Calculated properties

Compound & Symmetry & System & Functional & Remark & Result & experiment \\
\hline
In3AlSe6 & Cm & - & r2SCAN+D3(BJ) & - & harmonic mean of the directional hole effective masses 0.826 m₀ & - \\
MoWTaNb & Pmmm & - & r2SCAN & - & lowest ω$_{opt}$(Γ) (< 0 if imaginary) 153.0 cm⁻¹; λ$_{ep}$ 0.278; average distance an electron travels between collisions at 300 K 15.12 nm & - \\
calcium zinc oxysulfide (CaZnOS) & P6$_{3}$mc & - & DSH & - & theoretical E$_{g}$^dir 4.801 eV & optical gap 4.5 eV (the peak of the host exciton's band, not its onset, at 10 K, by luminescence excitation spectroscopy, on a powder) \\
SnYMg$_{2}$N & P4/mmm & - & vdW-DF3-opt1 & doubtful: it includes the strain energy of another functional's geometry & ΔE$_{f}$ -0.92 eV atom⁻¹ & - \\
IrN2 & P21/c & -1.2% biaxial strain in the (010) plane & r2SCAN & without LO-TO splitting & highest Γ-point phonon frequency 918 cm⁻¹ & - \\
chromium silicon telluride (CrSiTe$_{3}$) & R$\bar{3}$ & [1$\bar{1}$00] axis strained uniaxially by +1.6% & MS1 & - & net magnetic moment μ 0.60 μB/atom & unstrained CrSiTe3 (layered van der Waals honeycomb, R-3): saturation moment per atom 0.6 μB (single crystal, 2 K, isothermal magnetization) \\
TaScMg$_{2}$O$_{6}$ & R3 & under biaxial strain of +0.75% in the (0001) plane & r2SCAN & without LO-TO splitting & highest Γ-point phonon frequency 783 cm⁻¹ & - \\
In$_{2}$Rh$_{4}$NbTa$_{3}$ & Amm2 & under biaxial strain of -0.8% in the (010) plane & r2SCAN & - & lowest ω$_{opt}$(Γ) (< 0 if imaginary) 56.04 cm⁻¹ & - \\
ordered In$_{0.25}$Al$_{0.75}$As & P$\bar{4}$3m & [001] axis strained uniaxially by -0.8% & GFN1-xTB (tight binding) & - & strain energy 0.150 meV/atom; uniaxial stress σ (positive in tension) -0.258 GPa & - \\
ZnMgSSe & R3m & under biaxial strain of -1.6% in the (10$\bar{1}$0) plane & optB86b-vdW+U & - & theoretical E$_{g}$^dir 2.090 eV & - \\
BeZnCd2Se4 & P-42m & - & PBEsol & - & harmonic mean of the directional hole effective masses 0.262 m₀; modulus of rigidity (Hill average) 23.76 GPa; Young's modulus E in the Hill approximation 63.05 GPa; frequency of the highest optical mode at Γ in the computed cell 437.6 cm⁻¹; Poisson's ratio (Hill) 0.327; longitudinal sound velocity v$_{l}$ (polycrystalline) 4.121 km s⁻¹ & - \\
TiBi$_{2}$PbO$_{6}$ & R3 & - & HSE06 & - & theoretical bandgap energy 3.24 eV & - \\